Compound, Space group, System, Functional, Remark, Highest-frequency Γ mode without LO–TO splitting [cm^-1], observed
BiTe, #225, cell parameters taken from InTe, PBEsol, without LO-TO splitting, 134, "BiTe (P-3m1): highest zone-centre phonon 128 cm⁻¹ (film, Raman at room temperature)"
Mg2CdI6, C2/m, -, vdW-DF-C09, without LO-TO splitting, 251, -